Calculated properties

compound  space group  case  method  remark  work function [eV]  experimental value
TiMo6  C2/m  (100) surface, 8.9 Å film  DFT-r2SCAN  -  4.03  -
EuO2Sr  P4/mmm, No. 123  (110)-oriented surface, 7.7 Å thick  DFT-PBE  -  2.09  -
Al  -  (111) slab, ~12 Å thick, outermost Al replaced by In  DFT-PBE  -  3.61  -
CCr2NNb2  P21/m, No. 11  (010)-oriented surface, 7.6 Å thick  DFT-PBEsol  doubtful  4.03  -
Si2Ti  -  (001) slab, ~8 Å thick, outermost Ti replaced by Hf  DFT-PBEsol  -  3.66  -
CSSiZn  R3m, No. 160  (11-20)-oriented surface, 4.9 Å thick  PBEsol+D3(BJ)  -  4.48  -
TaNb3N4  P-6m2  (11-20) surface, 4.4 Å film  DFT-PBE  -  3.68  -
V3B2  P4/mbm  (100) surface, 11.5 Å film  optB86b-vdW  -  4.31  -
TaSe2  P63/mmc  sheet, 2 layers  DFT (LDA)  -  5.50  TaSe2 (P63/mmc): work function = 5.5 eV (film, 4 layers, in-situ ultraviolet photoemission)
MnCoPtNi  Pmm2  (110) surface, 8.5 Å film  DFT (LDA)  -  5.03  -
SbScSeTe2  R3m, No. 160  two-dimensional (2D) nanosheet, 3-layer-thick film  rev-vdW-DF2  doubtful  5.79  -
Al6LuTh  P-6m2, No. 187  (11-20)-oriented surface, 12.6 Å thick  DFT-PBEsol  -  3.87  -
CuAu-type BiNa  -  (110)-oriented surface, 4.8 Å thick  r2SCAN+D4  doubtful  2.85  -
CsCl-type RuSi  Pm-3m, No. 221  (110)-oriented surface, 8.3 Å thick  DFT (LDA)  -  5.32  -
VO2  -  (100) film, about 11 Å thick, with Se for the outermost O  vdW-DF-C09  -  5.19  -
RhCo  P-6m2  (11-20) surface, 4.0 Å film  DFT-PBE  -  4.49  -